Simulation summary

Calculations on Ba2AsF7 in #14 with r²SCAN+rVV10 yield a formation energy from the elements of -3.44 eV per atom.
Calculations on TaMgN2 in #166 with r²SCAN, from the optical spectrum yield a Drude plasma frequency of 5.63 eV.
Calculations on CoBO3 in #182 with DFT (r2SCAN) yield a lattice contribution to the thermal conductivity along a at room temperature (Boltzmann transport, r2SCAN functional) of 49.32 W/mK, a lattice contribution to the thermal conductivity along b at room temperature (Boltzmann transport, r2SCAN meta-GGA) of 49.32 W/mK, a lattice thermal conductivity along [001] at room temperature obtained by solving the BTE with r2SCAN force constants of 48.15 W/mK, a mean free path above which phonons carry half of the heat at room temperature (Boltzmann transport, r²SCAN) of 73.9 nm, a mean κ_lat at room temperature with no phonon–isotope scattering (r2SCAN phonon BTE) of 49.48 W/mK and a τ_4ph⁻¹/τ_tot⁻¹ for heat-carrying modes (r2SCAN-BTE, T = 300 K) of 2.0 %.
With DFT (r2SCAN), we obtain for Fe3Ag3Zn2 in P4/mmm (remark: the magnetic order is undecided) a maximum atomic magnetic moment μ_max of 2.85 Bohr magnetons, a magnetisation μ0M of 0.00 T, an unsigned degree of spin polarisation at EF of 0.00 % and a FM stabilisation energy against the most favourable competing order of -3 meV per magnetic atom.
With DFT (r2SCAN), we obtain for GaCu2BS4 in #82 a density of 4.29 g/cm³, an energy relative to competing phases of 9 meV per atom and a cohesive energy (E_coh) of 4.15 eV per atom.
Calculations on Zn8N8H16ClF7 in #1 with DFT (r2SCAN) yield an optical dielectric constant of 2.33, a lowest optical phonon frequency ω_opt(Γ) of 42 cm-1, a highest zone-centre vibrational frequency including the LO shift of 3538 cm-1 and a mean polar phonon frequency of 169 cm-1.
Calculations on the (1 1 0) surface of Ca3SbO in #221 with DFT (r2SCAN) yield a surface energy of 0.37 J/m^2.
With DFT (r2SCAN), we obtain for the (21-32) surface of Na2O2 in P-62m (remark: may be polar) a surface energy of 0.79 J/m^2.
Calculations on CaCu5-type Cu5Y in #191 (spin-orbit: if heavy) with phonons alone in r²SCAN, at 300 K yield a phonon contribution to the electrical resistivity at room temperature at the r2SCAN level, with any spin-orbit coupling (SOC) correction included of 8.59 μΩ-cm and an electron mean free path λ at room temperature (r2SCAN, with any SOC correction) of 11.7 nm.
With linear response in r²SCAN, we obtain for AlB2-type calcium diboride (spin-orbit: if heavy) an electron-phonon coupling constant λ of 1.15.
Calculations on InFeCu2Se4 in #115 with hybrid DFT (HSE06) yield a calculated direct band gap of 1.48 eV.
Calculations on tetragonal plumbous oxide with optB86b-vdW yield a formation energy from the elements of -1.19 eV per atom. Experimentally, PbO (P4/nmm) has a formation enthalpy of -219 kJ/mol (α, tetragonal).
With DFT (r2SCAN), we obtain for Sn5AuAg2P6 in #164 a net spin moment of 0.00 μ_B/atom.
With evGW0, we obtain for alpha-zinc aluminum sulfide a calculated band gap Eg of 4.16 eV. Experimentally, ZnAl2S4 (Fd-3m) has a band gap of 3.5 eV (single crystal, 300 K, optical absorption edge).
With DFT (r2SCAN), we obtain for dibismuth tetroxide in #136 a V/N of 15.3 Å3/atom. When BiO2 (P21/m) is measured, the volume is 23.80 Å³/atom (298 K, diffraction).
With r²SCAN+rVV10, we obtain for diantimony pentaselenide in #40 a formation energy from the elements of -0.15 eV per atom.
With DFT (r2SCAN), we obtain for Y4As3Se in #221 a V/N of 24.4 Å3/atom.
Calculations on Be2PoTe in #156 with r²SCAN+rVV10 yield a formation energy from the elements of -0.28 eV per atom.
With DFT (r2SCAN), we obtain for DyNiAl4 in Cmcm a rigidity modulus of 67 GPa and an elastic modulus of 166 GPa.
Calculations on beryllium orthosilicate in #148 (temperature: 300, mass of: Si, mass: 178.5) with Boltzmann equation in r²SCAN, with Si's mass set to 178.5 yield an average lattice thermal conductivity at room temperature (BTE, r2SCAN) with the atomic mass of one element changed of 44.66 W/mK, a r2SCAN Boltzmann-transport lattice thermal conductivity κl along the best-conducting direction at room temperature after mass substitution on one element of 53.84 W/mK, a κ_lat along the lowest-conductivity axis (T = 300 K, BTE, r²SCAN, mass of one atomic species changed) of 40.07 W/mK, a κL,max/κL,min at room temperature (r²SCAN, BTE, mass of one element modified) of 1.34, an isotopically pure average lattice thermal conductivity at room temperature (r2SCAN, BTE, one element's mass changed) of 46.90 W/mK and a mean relative phonon linewidth at room temperature (BTE, r2SCAN, one element's mass changed) of 0.38 %.
With DFT (r2SCAN), we obtain for SnGe2N4 in #166 a formation energy from the elements of -0.02 eV per atom.
With hybrid DFT (HSE06), we obtain for Sn7GeO16 in #71 a net spin moment of 0.00 μ_B/atom.
With a learned potential, harmonic, on a structure that the potential relaxed and DFT didn't, we obtain for Al2AgLiNa4F12 in #146 a MLIP-predicted lowest ω_opt(Γ) (< 0 if imaginary) of 62 cm-1, an ω_max(Γ) (MLIP, no LO-TO splitting) of 683 cm-1, a MLIP-predicted frequency of the softest cell-doubling mode (negative for an unstable mode) of 39 cm-1, a largest imaginary phonon frequency from a machine-learning potential (given as negative, 0 if none) of 0 cm-1, a MLIP maximum phonon frequency of 690 cm-1 and a ⟨ωph⟩ (ML potential) of 289 cm-1.
Calculations on MoTi4N3 in #63 with DFT (r2SCAN) yield a density of 6.10 g/cm³, an energy relative to competing phases of 83 meV per atom, a cohesive energy (E_coh) of 6.32 eV per atom and a total density of states (TDOS) at EF of 0.54 per eV per atom.